Simulation summary

Calculations on ScCu2GaO4 (space group P-3m1) with r²SCAN+D3(BJ)-ATM yield a volume of 11.7 Å³/atom.
Calculations on Nb2VC3 (space group P-3m1, no. 164) with mBEEF yield a volume of 10.3 Å³/atom.
Calculations on Mg2ZrO4 (space group Imma, no. 74) with vdW-DF yield a volume of 12.6 Å³/atom.
Calculations on PtGeSi (space group Imm2, no. 44) with vdW-DF-cx yield a volume of 16.2 Å³/atom.
Calculations on CmNi2 (space group Fd-3m, no. 227) with hybrid DFT (HSE06) yield a volume of 15.4 Å³/atom.
With BEEF-vdW, we obtain for CsAuZnSe2 (space group Cmme, no. 67) a volume of 31.4 Å³/atom.
Calculations on ordered Ga0.8Al0.2N (space group I-4m2, no. 119) with hybrid DFT (HSE06) yield a volume of 11.2 Å³/atom.
With DFT (PBEsol), we obtain for K2PbO3 (space group Cmc2_1, no. 36) a volume of 18.4 Å³/atom. When K2PbO3 (P63/mcm) is measured, the volume is 15.87 Å³/atom (diffraction).
With DFT (PBEsol), we obtain for Sc6AsPS4 (space group C2/m, no. 12) a volume of 17.7 Å³/atom.
Calculations on zincblende AlN (uniaxial strain ∥ [111]: +0.75%) with MEAM (force field) yield a volume of 10.4 Å³/atom. As measured, unstrained AlN (P63mc) has a volume of 10.43 Å³/atom (diffraction).
Calculations on K2InCl5 (space group C2, no. 5) with CAM-B3LYP+SOC yield a volume of 35.9 Å³/atom.
Calculations on antifluorite Li2O with DFT (r2SCAN) yield a volume of 8.0 Å³/atom. In experiments on Li2O (Fm-3m), the volume is 8.18 Å³/atom (diffraction).
Calculations on Ba3Ca3Bi2SbH3 (space group R32, no. 155) (at a pressure of 2 GPa) with DFT (r2SCAN) yield a volume of 27.6 Å³/atom.
With DFT (r2SCAN), we obtain for BaHfRhP2 (space group F222, no. 22) a volume of 22.1 Å³/atom.
With hybrid DFT (HSE06), we obtain for SiS2 (space group P3221) (at 3 GPa) a volume of 20.2 Å³/atom. Measurements on SiS2 (I-42d) at ambient pressure find a volume of 21.34 Å³/atom (diffraction).
With rigid-ion Morse (force field), we obtain for SrAl2O4 (space group Pnma, no. 62) (at a pressure of 5 GPa) a volume of 9.9 Å³/atom. When SrAl2O4 (P21) at ambient pressure is measured, the volume is 13.71 Å³/atom (diffraction).